When BiHf2SbTi2 in I4mm, tetragonal is calculated with LDA, the volume is 19.7 Å³/atom.
When beta-mercury sulfide in F-43m, cubic ((001) biaxial strain, ε∥ = +1.5%, ε⊥ = 0) is calculated with HSE06, the theoretical band gap is 0.33 eV. Measurements on HgS (F-43m) find an optical gap of 0.54 eV (film, absorption edge from transmission and reflection).
We ran r2SCAN on Co2RuTa in P4/mmm, tetragonal (+2.4% [100] uniaxial strain) and found that its density of states within about 0.2 eV of the Fermi level is 0.906 states/eV per atom, its mean Fermi velocity is 3.408 10⁵ m/s, its energy relative to the unstrained cell is 4.811 meV/atom and its uniaxial stress, positive in tension is 5.234 GPa.
We ran r2SCAN+rVV10 on Br2I2OW in P1, triclinic and found that its energy of formation is -1.05 eV/atom.
When GeRu in C2/m, monoclinic (at the lattice parameters of CoGe) is calculated with HSE06, the density of states within about 0.2 eV of the Fermi level is 0.447 states/eV per atom.
We ran r2SCAN-L on Ag3AlF8 in C222 (+2% uniaxial strain along [100]) and found that its density of states within about 0.4 eV of the Fermi level is 0.515 states/eV per atom.
We ran MS-B86bl on BaCu2Si2Y in P-3m1, trigonal and found that its volume is 21.7 Å³/atom.
We ran SevenNet-0 (machine-learned potential) on Ta6PdPt in Pm-3 (+1.6% uniaxial strain along [111]) and found that its energy relative to the unstrained cell is 0.868 meV/atom and its uniaxial stress, positive in tension is 1.039 GPa.